BaYb2Se4 (Pnma): theory against experiment

Volume: calculated: r2SCAN+rVV10 28.03 Å³/atom | measured: 27.47 Å³/atom (100 K, diffraction)
Density: calculated: r2SCAN+rVV10 6.77 g/cm³ | measured: 6.83 g/cm³ (CaFe2O4 type, pycnometric); 6.86 g/cm³ (CaFe2O4 type, X-ray)